monoclinic Al3Cu4 (C2/m), under biaxial strain of +1% in the (001) plane
functional: r²SCAN
volume: 12.9 Å³/atom

monoclinic Ni4Fe5Mo3Lu (Cm)
functional: GGA-PBE
volume: 13.2 Å³/atom

orthorhombic PtFeMn (Fmm2)
functional: GGA-PBE
volume: 13.0 Å³/atom

TiVO4 (I-4m2)
functional: DFT-LDA
volume: 10.6 Å³/atom

tetragonal Al2TiLa3O9 (P4/mmm)
functional: GGA-PBEsol
volume: 11.2 Å³/atom

rock-salt LaTe (Fm-3m)
functional: PET-MAD-S 1.6 (machine-learned potential)
volume: 33.5 Å³/atom
expt.: volume = 33.11 Å³/atom (diffraction)

rhombohedral ZrSiO4 (R-3m), pressure: 6 GPa
functional: WC
volume: 21.5 Å³/atom
expt.: ZrSiO4 (I41/amd) at ambient pressure: volume = 10.90 Å³/atom (diffraction)

tetragonal MnFe4 (I4/mmm)
functional: GGA-PBEsol
volume: 10.8 Å³/atom

Co2Si (P63/mmc)
functional: GFN1-xTB (tight binding)
volume: 10.9 Å³/atom
expt.: Co2Si (Pnma): volume = 10.89 Å³/atom (diffraction)

CoAs2P2 (P21/c)
functional: GGA-PBE
volume: 16.3 Å³/atom

monoclinic Cd8Se3Te5 (Pm), Pm ordered phase, 33% dissimilar pairs
functional: DFT-LDA
volume: 30.9 Å³/atom

monoclinic In2S2Se (Cc), under biaxial strain of -1.5% in the (001) plane
functional: PET-MAD-S 1.6 (machine-learned potential)
volume: 23.0 Å³/atom

Pt3In3Sn2 (Pmm2)
functional: MACE-MPA-0 (machine-learned potential)
volume: 22.9 Å³/atom

alpha-TiO (C2/m), +2% biaxial strain in the (001) plane
functional: DFT-LDA
volume: 10.4 Å³/atom
expt.: unstrained TiO (C2/m): volume = 10.80 Å³/atom (diffraction)

cubic Nb2SrBaO6 (Fm-3m)
functional: SevenNet-0 (machine-learned potential)
volume: 14.0 Å³/atom

monoclinic Al2In2PAs3 (Pm)
functional: PET-OMat-S (machine-learned potential)
volume: 25.5 Å³/atom